Calculated properties

According to PW91, CuAuRe2O8 in I-4 has a calculated band gap of 0.8 eV.
According to HSE06@PBE, YGa2AlN4 in Pm has a calculated band gap of 2.5 eV.
At the PW91 level, Al7N2P3As2 in Imm2 shows a calculated band gap of 0.4 eV.
According to PBE+rVV10L, Sr2SnTiO6 in P4/mmm, tetragonal has a calculated band gap of 1.8 eV.
According to HSE06@PBE, Hf3ZrO8 in Amm2, orthorhombic ([100] axis strained uniaxially by -0.8%) has a calculated band gap of 6.3 eV.
At the r²SCAN level, CsSrWNbO6 in F-43m, cubic shows a calculated band gap of 0.0 eV.
According to RPBE, Mg2Zn2S3Se in Pm, monoclinic has a calculated band gap of 2.2 eV.
According to GGA-PBE, WMo3S5Se3 in Cm, monoclinic (under biaxial strain of +0.75% in the (100) plane) has a calculated band gap of 0.7 eV.
At the r2SCAN+D3(BJ) level, AuGaF4 in Cmmm, orthorhombic (same cell size and shape as AuAlF4) shows a calculated band gap of 0.6 eV.
At the r2SCAN+rVV10 level, LiCaPbNbO6 in F-43m, cubic shows a calculated band gap of 2.5 eV.
According to MS2, PbSiC2 in I-42d (on the lattice of SnSiC2) has a calculated band gap of 1.7 eV.
At the DFT-LDA level, TaCo7 in P4/mmm, tetragonal shows a calculated band gap of 0.0 eV.
According to revPBE, AlInGa2O6 in R3 (on the lattice of ScInGa2O6) has a calculated band gap of 1.5 eV.
At the GGA-PBE level, zinc-blende BP in F-43m (+1.5% biaxial strain in the (001) plane) shows a calculated band gap of 1.0 eV. Experimentally, unstrained BP (F-43m) has a band gap of 2.1 eV (indirect).
At the HSE level, In2PAs in P-4m2, tetragonal ([001] axis strained uniaxially by -2%) shows a calculated band gap of 0.7 eV.
At the GGA-PBE level, bronze-phase TiO2 shows a calculated band gap of 2.8 eV. When it is measured, the band gap is 3.0 eV (TiO2 (B), n-type).
According to GGA-PBE, CuAu-ordered AgInSe2 (under biaxial strain of -1.5% in the (110) plane) has a calculated band gap of 0.0 eV. In experiments on unstrained AgInSe2 (chalcopyrite, I-42d), the band gap is 1.24 eV (direct).
At the GLLB-SC level, MgCdSnGeO6 in R3, rhombohedral (under biaxial strain of -1.5% in the (0001) plane) shows a calculated band gap of 3.7 eV.
According to HSE03, TiCl4 in P2/c, monoclinic has a calculated band gap of 3.4 eV.
At the HSE06@PBE level, LaLuY2O6 in P3m1, trigonal shows a calculated band gap of 5.9 eV.
At the GGA-PBE level, AuO2Cl in Cmcm (at 1.5 GPa) shows a calculated band gap of 0.0 eV.
According to DFT-LDA, Au3CuSn4 in P2/m, monoclinic has a calculated band gap of 0.0 eV.
According to HSE, ScGa2AlN4 in P-42m, tetragonal has a calculated band gap of 3.9 eV.
At the HSE06@PBE level, a sheet of SnSe shows a calculated band gap of 1.3 eV.
At the r2SCAN+rVV10 level, MgHgI4 in P-4m2, tetragonal shows a calculated band gap of 2.1 eV.
At the HSE level, ScGaAl2N4 in Pm, monoclinic (under biaxial strain of +3% in the (010) plane) shows a calculated band gap of 4.1 eV.
According to PBE+D3, CdPb3O4 in P4mm, tetragonal (same cell size and shape as CdSn3O4) has a calculated band gap of 0.9 eV.
According to optB86b-vdW, SnGeSi2O8 in Cmm2, orthorhombic (under biaxial strain of -3% in the (001) plane) has a calculated band gap of 3.0 eV.
According to PBE0@PBE, Mg2SSe in P3m1 (+1% uniaxial strain along [0001]) has a calculated band gap of 4.5 eV.
According to revTPSS, zinc-blende InSb in F-43m (+3% biaxial strain in the (001) plane, other dimensions held) has a calculated band gap of 0.0 eV. In experiments on unstrained InSb (zincblende, F-43m), the band gap is 0.17 eV (300 K).
According to HSE06@PBE, Sr2AgGaO4 in P4/mmm, tetragonal (+3% [110]/[001] shear strain) has a calculated band gap of 2.8 eV.
According to HSE06@PBE, InGaN2 in P3m1 (+1.5% uniaxial strain along [1-100]) has a calculated band gap of 1.3 eV. Experimentally, In0.5Ga0.5N (alloy, wurtzite, P63mc) has a band gap of 1.75 eV (film, 295 K, optical absorption).